First-principles data

In experiments on unstrained Fe4LaP12 (Im-3), the volume is 14.13 Å³/atom (diffraction). At the PBEsol level, filled skutterudite Fe₄LaP₁₂ (-0.5% biaxial strain parallel to (001)) shows a volume per atom of 13.5 Å³ per atom.
At the SevenNet-0 (machine-learned potential) level, MoSi2-type AlAu₂ (I4/mmm, #139) (under 8 GPa) shows a volume per atom of 16.1 Å³ per atom.